PBE+U predicts that Cs2Fe4GeO9 (C2) has a net magnetization of 0.00 μB/atom.

PBEsol predicts that RuNi2Ga (Fm-3m) has a net magnetization of 0.30 μB/atom.

rVV10 predicts that ReSn2S6 (P-3m1) has a net magnetization of 0.10 μB/atom.

rev-vdW-DF2 predicts that CoGe (cobalt monogermanide) (R-3m) has a net magnetization of 0.10 μB/atom.

PBEsol predicts that MnBi2Se4 (C2/m) (-0.5% biaxial strain in the (001) plane) has a net magnetization of 0.71 μB/atom.

Measurements on Ni (Fm-3m) find a saturation moment per atom of 0.61 μB (fcc, 0 K). AM05 predicts that fcc nickel has a net magnetization of 0.64 μB/atom.

LAK predicts that SnVGe2 (P-4m2) has a net magnetization of 0.25 μB/atom.

PBE+U gives Sc2MoN2O2 (P-6m2) (external pressure of 2.5 GPa) a net magnetization of 0.09 μB/atom.

In the lab, unstrained EuMg2Bi2 (trigonal CaAl2Si2-type, P-3m1) shows a saturation moment per atom of 1.36 μB (single crystal, 2 K, SQUID magnetometry). PBEsol predicts that EuMg2Bi2 (P-3m1) (biaxial ε∥ = +0.8%, (0001) plane) has a net magnetization of 1.40 μB/atom.

r2SCAN0 predicts that MnS (Cmc21) (on the lattice of MnSe) has a net magnetization of 0.00 μB/atom.

PBEsol gives MnFe3Pd2Pt2 (P4mm) a net magnetization of 1.78 μB/atom.

PBE0 gives BaSrMn2O6 (P-6m2) (+2.4% uniaxial strain along [1-100]) (remark: not the ground state) a net magnetization of 0.60 μB/atom.

PBEsol gives MnZn (Pm-3m) (+2% biaxial strain in the (110) plane) a net magnetization of 1.42 μB/atom.

PBEsol gives SmRhIn5 (P4/mmm) a net magnetization of 0.82 μB/atom.

PBEsol gives NbWV2O8 (P2/m) (+1.5% uniaxial strain along [100]) a net magnetization of 0.33 μB/atom.

r2SCAN predicts that NiSnO3 (nickel stannate) (R-3) has a net magnetization of 0.00 μB/atom.

PBE gives Zr2Ti2Fe5Ni3 (P63/mmc) a net magnetization of 0.49 μB/atom.

r2SCAN gives Cu3ZnV8O16 (C2) a net magnetization of 0.03 μB/atom.

PBEsol gives PrN (praseodymium nitride) (Fm-3m) (biaxial ε∥ = +1%, (001) plane) a net magnetization of 0.93 μB/atom.

r2SCAN+rVV10 predicts that Fe2Co4InAl (R-3m) (biaxial ε∥ = +2.4%, (0001) plane) has a net magnetization of 1.32 μB/atom.

r2SCAN gives RuCo3GeSi3 (R3) a net magnetization of 0.15 μB/atom.

revPBE gives CaFeO2 (P4/mmm) a net magnetization of 0.77 μB/atom.

PBEsol gives CoAg (P-6m2) a net magnetization of 0.87 μB/atom.

r2SCAN predicts that CeB3C3 (R3m) has a net magnetization of 0.12 μB/atom.